DFT results

BeZn<sub>3</sub>S<sub>3</sub>Se in No. 8 | G0W0+BSE | n(589 nm) with excitonic effects: 2.469
Li<sub>2</sub>InBS<sub>4</sub> in No. 39 | SCAN+rVV10 | m<sub>e</sub>*: 0.45 m_0
Ta<sub>2</sub>Pt<sub>9</sub>Ni in No. 123 | EAM (force field) | mean atomic volume: 15.2 Å³/atom
PtPd2Ga in P4/mmm | DFT (PBEsol) | DOS within ~0.2 eV of E<sub>F</sub>: 0.863 states/eV per atom | average v<sub>F</sub>: 3.349 10⁵ m/s | modulus of rigidity (Hill average): 64.47 GPa | isotropic Young's modulus in the Voigt–Reuss–Hill (VRH) scheme: 175.4 GPa | elastic modulus C<sub>11</sub>: 259.8 GPa | elastic modulus C<sub>12</sub>: 180.7 GPa
K<sub>3</sub>InH<sub>2</sub>F<sub>4</sub> in No. 12 | PET-MAD-S 1.6 (machine-learned potential) | ΔH<sub>f</sub>: -2.11 eV per atom
Ba<sub>2</sub>FeCu<sub>3</sub>Ga<sub>10</sub> in No. 8, at 2.5 gigapascals | hybrid DFT (HSE06) | DOS within ~0.4 eV of E<sub>F</sub>: 0.260 states/eV per atom
Ge<sub>4</sub>Sn<sub>2</sub>STe<sub>5</sub> in No. 156 | DFT (r2SCAN) | ΔH<sub>f</sub>: -0.12 eV per atom
Ag<sub>5</sub>Sn<sub>4</sub> in No. 139 | vdW-DF-cx | DOS within ~0.2 eV of E<sub>F</sub>: 0.338 states/eV per atom
MgZrIrAl in F-43m | WC | lowest zone-center optical phonon frequency (negative if imaginary): 149.0 cm⁻¹
TiSn<sub>2</sub>NbSe<sub>8</sub> in No. 156, (0001) biaxial strain, ε = -2% | HSE06+D3(BJ) | DOS within ~0.4 eV of E<sub>F</sub>: 0.186 states/eV per atom | energy difference ΔE with respect to the unstrained lattice: 9.414 meV per atom | average in-plane stress (tensile positive): -3.486 GPa
ordered InAs<sub>0.25</sub>Sb<sub>0.75</sub> in No. 38 | AM05 | calculated bandgap energy: 0.00 eV
Sb<sub>2</sub>AsS<sub>2</sub> in No. 12 | rVV10 | mean atomic volume: 25.7 Å³/atom; vs experiment: volume 24.04 Å³/atom (diffraction)
Nb<sub>4</sub>InSnC<sub>2</sub> in No. 187 | r²SCAN+SOC | mean atomic volume: 15.9 Å³/atom
NaLi2AcSb2 in P-3m1 | hybrid DFT (HSE06) | calculated bandgap energy: 0.81 eV
Cu<sub>2</sub>Ga<sub>2</sub>Sn in No. 164 | HSE12 | K<sub>0</sub>: 73 GPa
BaNiCu<sub>2</sub> in No. 166 | DFT (PBEsol) | elastic modulus C<sub>13</sub>: 20.41 GPa | elastic modulus C<sub>33</sub>: 105.6 GPa | elastic modulus C<sub>44</sub>: 8.64 GPa | Poisson's ratio from the Hill-averaged bulk and shear moduli: 0.334
PdPt<sub>5</sub>Ge<sub>3</sub> in No. 38 | MACE-MPA-0 (machine-learned potential) | mean atomic volume: 15.7 Å³/atom
As<sub>2</sub>OS<sub>2</sub> in No. 129 | rVV10 | calculated minimum direct band gap: 0.376 eV
TaPt<sub>5</sub> in No. 123 | SevenNet-l3i5 (machine-learned potential) | mean atomic volume: 16.2 Å³/atom
ScMnF<sub>5</sub> in No. 15 | DFT (PBEsol) (remark: doubtful) | reciprocal of the direction-averaged inverse hole effective mass: 2.249 m_0
ScInTe3 in Cmc21, -4.5% uniaxial strain along [100], other dimensions held | r²SCAN+D3(BJ) | calculated minimum direct band gap: 0.685 eV
OsNi<sub>4</sub> in No. 71 | PET-OMat-S (machine-learned potential) (remark: without LO-TO splitting) | top zone-centre optical mode: 264 cm⁻¹
Fe4STe3 in P4mm | MGGAC | net spin moment: 1.26 μ_B/atom
vacancy-ordered double perovskite cesium hexachlorostannate in No. 225 | HSE03 | calculated minimum direct band gap: 3.764 eV; vs experiment: band gap 3.9 eV (vacancy-ordered double perovskite)
Ti<sub>3</sub>Co<sub>2</sub>Cu in No. 164 | DFT (PBEsol) | DOS within ~0.2 eV of E<sub>F</sub>: 1.086 states/eV per atom | spin polarisation in the vicinity of the Fermi level: 16.45 % | maximum site-projected spin moment: 0.476 μB
Ta<sub>2</sub>Mo<sub>5</sub> in No. 12 | r²SCAN-L | DOS within ~0.2 eV of E<sub>F</sub>: 0.495 states/eV per atom
Hf<sub>2</sub>Sn<sub>3</sub>Se<sub>10</sub> in No. 12 | MS-PBEl (remark: doubtful: it includes the strain energy of another functional's geometry) | ΔH<sub>f</sub>: -0.67 eV per atom
ordered Si<sub>0.5</sub>Ge<sub>0.3</sub>Sn<sub>0.2</sub> in No. 8 | DFT (r2SCAN) | unit-cell edge length a: 13.42 Å | unit cell dimension b: 4.039 Å | length of lattice vector c: 9.902 Å | crystallographic density D<sub>x</sub>: 4.232 g cm⁻³ | mean distance to the closest neighbouring atom: 2.425 Å | lattice angle β of the conventional cell: 119.4 degrees
TiNb4 in C2/m, +1.6% uniaxial strain along [100], other dimensions held | DFT-LDA | DOS within ~0.2 eV of E<sub>F</sub>: 1.501 states/eV per atom
LiAg2Cl3 in Cmcm | revTPSS | calculated bandgap energy: 1.27 eV
MnFe<sub>3</sub>Pd<sub>3</sub>Ni in No. 25, at 4 gigapascals | DFT (r2SCAN) | longest Fe bond length in the first coordination shell: 2.841 Å | ΔV/V<sub>0</sub>: -2.173 %
δ-GaSe in P63mc, +1.5% shear strain between [1-100] and [11-20] | PBEsol+D3 | calculated minimum direct band gap: 0.869 eV; vs experiment: GaSe (P63mc): band gap 2.3 eV (film, 3 layers, 77 K, scanning tunnelling spectroscopy)